Calculated properties

Al3P2As (space group P3m1), -1.5% uniaxial strain along [1-100] by PBE+D4 -> calculated smallest direct gap 1.770 eV
6R-CaSi2 (space group R-3m, #166) by r2SCAN -> lattice constant a 3.867 Å, lattice constant c 30.39 Å, density 2.436 g/cm³, mean distance to the nearest neighbour 2.607 Å, shortest distance from Ca to another atom 3.018 Å [expt.: a = 3.856, c = 30.652 Å (6R polytype, hexagonal setting, powder X-ray diffraction with LaB6 standard), density = 2.456 g/cm³ (hexagonal)]